DFT results

According to r2SCAN, KO6ScTi2 (P4/mmm) has a lowest optical phonon at the zone centre (negative if imaginary) of -264.5 cm⁻¹. At the PET-OMat-S (machine-learned potential) level, Al2CrFeGe2 (P-4m2) (+3% isotropic strain within the (100) plane) shows an energy relative to the unstrained cell of 18.23 meV/atom and a mean in-plane stress, positive in tension of 5.898 GPa. In experiments on CsH (Fm-3m), the volume is 32.40 Å³/atom (diffraction). At the optB88-vdW level, rock-salt CsH shows a volume of 32 Å³ per atom. At the PBEsol level, Al2GaO6Sc (R3) (+3.38% [1-100]/[0001] shear strain) (remark: doubtful) shows a hole mass (harmonic mean over directions) of 3.866 m_e. According to PBEsol, Cr3Si (Fm-3m) (+3% biaxial strain in the (110) plane, other dimensions held) (remark: doubtful) has a mean distance to the nearest neighbour of 2.470 Å, a shortest distance from Cr to its first shell of neighbours of 2.468 Å and a longest distance from Cr to its first shell of neighbours of 2.524 Å. According to r2SCAN+D3(BJ), S3Sb4Se3 (Pm) (uniaxially strained by +0.5% along [010]) has a lattice constant a of 11.34 Å, a lattice constant b of 3.933 Å, a lattice constant c of 11.70 Å, a density of 5.222 g/cm³, a mean distance to the nearest neighbour of 2.572 Å and a shortest distance from S to its first shell of neighbours of 2.460 Å. According to PBEsol, K4PtNi (R-3m) (+1% uniaxial strain along [1-100]) has a volume of 36 Å³ per atom. Measurements on Si0.5Ge0.5 (diamond-type random alloy, Fd-3m) find a highest zone-centre phonon of 490 cm⁻¹ (film, 300 K, Raman scattering). At the PBE level, zinc-blende SiGe (F-43m) (remark: without LO-TO splitting) shows a highest zone-center phonon of 401 cm⁻¹. According to PBE+D3(BJ), In3GaP4 (Pmm2) has a hole mass (harmonic mean over directions) of 0.153 m_e. According to PBEsol, CPbSiSn (Cm) (under an applied pressure of 1 GPa) (remark: doubtful: the cells may differ in a second way, such as a distortion that only some of them made, so their differences needn't come from the stated change) has a volume of 20 Å³ per atom. According to LDA, CaO6Sn2Sr (Imm2) has a formation energy of -2.6 eV per atom. Experimentally, BaSnO3 (Pm-3m) has a highest zone-centre phonon of 723 cm⁻¹ (cubic perovskite, single crystal, LO3 mode, flux-grown, far-IR spectroscopy). According to PBEsol, cubic BaSnO3 (Pm-3m) (started as P4mm) (remark: without LO-TO splitting) has a highest zone-center phonon of 605 cm⁻¹. Experiment gives unstrained NbPd3 (I4/mmm) a volume of 15.01 Å³/atom (diffraction). According to PBE, D022 NbPd3 (I4/mmm) (-1.6% isotropic strain within the (100) plane) has a volume of 15 Å³ per atom. At the PBE level, HfO6Si2 (C2) (+0.8% isotropic strain within the (001) plane) shows a volume of 16 Å³ per atom. At the PBEsol+D3 level, CdMgS2 (P3m1) shows a calculated smallest direct gap of 1.966 eV. According to r2SCAN, Te (Pm-3m) (+2.25% shear strain between [100] and [001]) has a density of states within about 0.2 eV of the Fermi level of 0.545 states/eV per atom, a mean Fermi velocity of 16.11 10⁵ m/s, an energy relative to the unstrained cell of 0.117 meV/atom and a shear stress of 0.078 GPa. At the PBE level, GaN4Y3 (P3m1) shows a density of 4.901 g/cm³, a mean distance to the nearest neighbour of 2.162 Å, a lattice constant a of 3.764 Å, a lattice constant c of 10.84 Å and a mean distance from the Y site to its 4 nearest neighbours of 2.256 Å. At the revPBE level, KLaO4Ru (I4mm) shows a formation energy of -1.8 eV per atom. At the AM05 level, InLiS (P4/mmm) shows a volume of 22 Å³ per atom. When unstrained EuGe2 (hexagonal, EuGe2 type, P-3m1) is measured, the density is 6.67 g/cm³ (pycnometry). According to LDA, EuGe2 (P6/mmm) (+2% biaxial strain in the (0001) plane) has a lattice constant a of 4.367 Å, a lattice constant c of 3.978 Å, a density of 7.512 g/cm³, a mean distance to the nearest neighbour of 2.751 Å, a shortest distance from Eu to its first shell of neighbours of 3.211 Å and a longest distance from Eu to its first shell of neighbours of 3.211 Å. According to LDA, CdSSeZn (P3m1) has an electron effective mass of 0.08 electron masses. At the GFN1-xTB (tight binding) level, RuCo2NiSi8 (R3m) shows a volume of 15 Å³ per atom. At the optB88-vdW level, BiO6RbZr2 (P4/mmm) (fixed KBiZr2O6 cell) shows a calculated smallest direct gap of 2.590 eV. According to AM05, Co11Ti5 (P4mm) has a magnetic moment of 0.3 μB per atom.